PbSnO2 in Pmma by HSE06@PBE -> calculated smallest direct gap 0.890 eV
strontium iodide (SrI₂) in Pnma, (001) slab, film thickness 12.8 Å by PBE0@PBE -> calculated smallest direct gap 5.109 eV
cadmium metaarsenate (CdAs₂O₆) in P3̄1m by AM05 -> calculated smallest direct gap 2.211 eV
Sb2Se2Te in R-3m, sheet, 3 layers by HSEsol -> calculated smallest direct gap 0.566 eV
RbBSe₃ in P2₁/c, (001) slab, film thickness 8.9 Å by r2SCAN -> calculated smallest direct gap 2.000 eV
quartz-type germanium dioxide by PBE0@PBE -> calculated smallest direct gap 5.910 eV; vs experimental value: band gap 6.6 eV (hexagonal, quartz type)
AsPS3 in P21/c, sheet, 4 layers by HSE06@PBE -> calculated smallest direct gap 2.911 eV
SnSSe in Cm, 2D form, 1 monolayer by HSE06 -> calculated smallest direct gap 1.654 eV
vacancy-ordered double perovskite cesium hexachlorostannate, (110) slab, film thickness 11.0 Å by HSE06@PBE -> calculated smallest direct gap 4.072 eV; vs experimental value: bulk Cs2SnCl6 (Fm-3m): optical gap 4.89 eV (powder, diffuse reflectance)
Na3SbS4 in I-43m, (001) surface, 14.2 Å film by HSE06@PBE -> calculated smallest direct gap 3.131 eV
chalcopyrite zinc germanium phosphide in I4̄2d, (110) slab, film thickness 3.9 Å by HSE06@PBE -> calculated smallest direct gap 2.067 eV; vs experimental value: bulk ZnGeP2 (I-42d): smallest direct gap 2.39 eV (300 K, reflectance spectra)
BiTeCl in P63mc by RPBE+D3 -> calculated smallest direct gap 1.344 eV; vs experimental value: band gap 0.7 eV (polar hexagonal layered, optical spectroscopy)